Within PBEsol, InTlK$_2$O$_2$Se$_2$ in Pmm2, #25 is found to have a volume of 26.3 Å³/atom.

Mn2CoAuSb2 in R3m was studied in SCAN, where its calculated band gap equals 0.00 eV.

Within PBE+D3, Sb$_2$STe$_2$ in R3m, #160 (P = 1.5 GPa) is found to have a calculated smallest direct gap of 0.294 eV.

Experimentally, WC (P-6m2) has a volume of 10.32 Å³/atom (diffraction). WC in P63mc was studied in PBEsol, where its volume equals 12.4 Å³/atom.

HfZrMo2O8 in P2/m was studied in PBE, where its volume equals 10.6 Å³/atom.

Within HSE06, Al$_3$As$_2$P in P3m1, #156 is found to have a calculated band gap of 2.06 eV.

ordered Sc$_{0.5}$In$_{0.5}$N in P4/mmm, #123 was studied in PBEsol, where its volume equals 11.9 Å³/atom.

In the lab, HfC (Fm-3m) shows a = 4.636 Å (B1 (NaCl), MC_x) and a density of 12.6 g/cm³ (298 K). B1 HfC was studied in PBE, where its lattice constant a equals 4.647 Å, its density equals 12.61 g/cm³, its mean distance to the nearest neighbour equals 2.324 Å, its shortest distance from Hf to its first shell of neighbours equals 2.324 Å and its longest distance from Hf to its first shell of neighbours equals 2.324 Å.

RuFeCr$_2$N in P4/mmm, #123 (P = 3 GPa) was studied in PBEsol, where its change in volume equals -0.912 %.

Within SevenNet-l3i5 (machine-learned potential), YBiIn2O6 in P-3m1 (remark: without LO-TO splitting) is found to have a top optical phonon of 587 cm-1.

Experiment gives GeSe (Pnma) a volume of 22.91 Å³/atom (diffraction). Within PBE, cubic GeSe is found to have a volume of 22.7 Å³/atom.

InSc$_2$N$_3$ in P-3m1, #164 was studied in PBEsol, where its volume equals 11.6 Å³/atom.

As measured, SiO2 (P42/mnm) has a formation enthalpy of -874.4 kJ/mol, or -3.0207 eV/atom (stishovite, 298 K). stishovite (SiO2) in P42/mnm was studied in PBE, where its energy of formation equals -2.56 eV/atom.

Ni$_3$SrSi$_4$O$_{12}$ in C2, #5 was studied in r²SCAN, where its net moment equals 0.30 μB/atom.

MgSn3O4 in P4/mmm was studied in MACE-MPA-0 (machine-learned potential) (remark: doubtful: it relaxed to a cell whose proportions differ from the given one's by over 8%), where its volume equals 19.1 Å³/atom.

Within SCAN, CdZnTe2 in P3m1 is found to have a volume of 31.4 Å³/atom.